{"formula": "Ca3BaO", "sg": "Pm-3m", "xc": "MACE-MPA-0 (machine-learned potential)", "average volume per atom [A^3/atom]": 30.1}
{"formula": "SnZnTe2", "sg": "P-6m2", "xc": "rev-vdW-DF2", "remark": "doubtful: it includes the strain energy of another functional's geometry", "formation energy from the elements [eV per atom]": -0.21}
{"formula": "TiS2", "sg": "Pa-3", "xc": "PET-OMAD-S (machine-learned potential)", "average volume per atom [A^3/atom]": 17.4, "experiment": "TiS2 (C2/m): volume 39.12 Å³/atom (diffraction)"}
{"formula": "Ge2Ga2Te5", "sg": "P-3m1", "case": "-2% (0001) biaxial strain", "xc": "DFT-LDA", "remark": "doubtful", "density of states within about 0.2 eV of the Fermi energy [states/eV per atom]": 0.419, "energy relative to the unstrained structure [meV atom⁻¹]": 6.397}
{"formula": "Ba3Ti2O7", "sg": "Fmm2", "case": "-1% (001) biaxial strain", "xc": "GGA-PBE", "remark": "doubtful", "reciprocal of the direction-averaged inverse hole effective mass [m_e]": 1.380}
{"formula": "CuAu-ordered GaAlN2", "sg": "P-4m2", "case": "uniaxial strain ∥ [001]: -1%", "xc": "GGA-PBEsol", "lattice parameter a [Å]": 3.153, "unit-cell edge length c [Å]": 4.380, "theoretical density [g cm⁻³]": 4.755, "mean NN distance [Å]": 1.907, "smallest first-neighbour distance of nitrogen [Å]": 1.893, "longest center-to-vertex distance in the N coordination polyhedron [Å]": 1.947}
{"formula": "Ba3Al2TiO8", "sg": "Cm", "xc": "GGA-PBEsol", "formation energy from the elements [eV per atom]": -2.92}
{"formula": "B2 NaCl", "sg": "Pm-3m", "xc": "r²SCAN", "conduction-band effective mass [m_e]": 0.38}
{"formula": "TaW3C2", "sg": "P63/mmc", "case": "-0.75% (10-10) biaxial strain", "xc": "GGA-PBEsol", "average volume per atom [A^3/atom]": 12.6}
{"formula": "Cd2MgS3", "sg": "P3m1", "case": "+3.6% (0001) biaxial strain", "xc": "WC", "computed minimum direct band gap [eV]": 1.264}
{"formula": "NbW3Se4Te4", "sg": "Pm", "case": "applied [010]–[100] shear of +1.5%", "xc": "PBE+D3(BJ)", "remark": "doubtful", "density of states within about 0.4 eV of the Fermi energy [states/eV per atom]": 0.317}
{"formula": "BaCoF4", "sg": "Cmc21", "xc": "r²SCAN", "average volume per atom [A^3/atom]": 14.8, "experiment": "volume 15.02 Å³/atom (diffraction)"}